| Formula | Symmetry | System | experiment | Functional | Volume per atom [A^3/atom] |
|---|---|---|---|---|---|
| orthorhombic NbRuCN | Amm2 | - | - | r²SCAN+SOC | 10.5 |
| cotunnite-type PbBr2 | Pnma | at 6 GPa | PbBr2 (Pnma) at ambient pressure: volume = 30.34 Å³/atom (diffraction) | PET-OMAD-S (machine-learned potential) | 25.6 |
| YGe3 | Cmcm | -2% uniaxial strain along [010] | - | CHGNet 0.3.0 (machine-learned potential) | 21.1 |
| trigonal Ga4B2As3Sb3 | P3m1 | +1% biaxial strain in the (0001) plane | - | DFT (PBEsol) | 22.7 |
| tetragonal In2ZnSiP4 | I-42m | - | - | hybrid DFT (HSE06) | 22.3 |
| rocksalt barium monoxide | Fm-3m | - | - | OFR2 | 20.7 |
| tetragonal CuPtTi4 | P4/mmm | - | - | EAM (force field) | 16.3 |
| CsRbO | F-43m | - | - | DFT (r2SCAN) | 28.4 |